DFT results

According to PBE0, BaSr2CaS4 (space group Cmmm, no. 65) (-2% (001) biaxial strain) has a computed smallest valence-to-conduction band gap at the same k-point of 3.876 eV.

At the HSE06@PBE level, TlInB2O6 (space group R-3, no. 148) (-2% (11-20) biaxial strain) shows a computed smallest valence-to-conduction band gap at the same k-point of 3.900 eV.

According to HLE17, Cd5MgSSe5 (space group P3m1, no. 156) has a computed smallest valence-to-conduction band gap at the same k-point of 1.705 eV.

At the r2SCANh level, LaNa2BiS4 (space group P-1, no. 2) ([001] axis strained uniaxially by -3%) shows a computed smallest valence-to-conduction band gap at the same k-point of 3.522 eV.

At the r2SCAN meta-GGA level, scheelite-type PbWO4 (space group I41/a, no. 88) ([001] axis strained uniaxially by -0.5%) shows a computed smallest valence-to-conduction band gap at the same k-point of 3.675 eV. Measurements on unstrained PbWO4 (I41/a) find an optical gap of 4.3 eV (exciton peak from polarized reflectivity).

According to HSE06+D3, AlGa3S4Br4 (space group Cm, no. 8) has a computed smallest valence-to-conduction band gap at the same k-point of 3.582 eV.

At the RS-DDH level, CsCuF6 (space group R-3, no. 148) (at the lattice parameters of CsAuF6) shows a computed smallest valence-to-conduction band gap at the same k-point of 5.144 eV.

At the evGW@r2SCAN level, In2CN2O2 (space group P63/mmc, no. 194) shows a computed smallest valence-to-conduction band gap at the same k-point of 3.872 eV.

According to HSE06 hybrid DFT, Ru2As3P (space group Pm) (-2.4% biaxial strain in the (001) plane) has a computed smallest valence-to-conduction band gap at the same k-point of 1.693 eV, an energy difference ΔE with respect to the unstrained lattice of 26.43 meV/atom and an average in-plane normal stress (+ tensile, − compressive) of -11.34 GPa.

According to GGA-PBEsol, Rb2SrCaAsP (space group Pm, no. 6) ([100] axis strained uniaxially by +3%) has a computed smallest valence-to-conduction band gap at the same k-point of 1.200 eV.

At the DFT-LDA level, C14H8S2 (space group P21/c, no. 14) shows a computed smallest valence-to-conduction band gap at the same k-point of 2.534 eV. As measured, C14H8S2 (P21/c) has an optical gap of 3.25 eV (powder, absorption edge in diffuse reflectance).

According to SCC-DFTB+LJ (tight binding), C28H14O6 (space group P21/c, no. 14) (P = 4 GPa) has a computed smallest valence-to-conduction band gap at the same k-point of 1.174 eV.